NaCrSe2 (C2/m), under 3 GPa pressure by PET-OMat-S (machine-learned potential) (remark: not the ground state) -> volume 19.9 Å^3/atom [expt.: NaCrSe2 (R-3m) at ambient pressure: volume 20.34 Å³/atom (4 K, diffraction)]
Ga2Al2PAs3 (Cm), ε_[100] = +2%, uniaxial by GFN1-xTB (tight binding) -> volume 22.7 Å^3/atom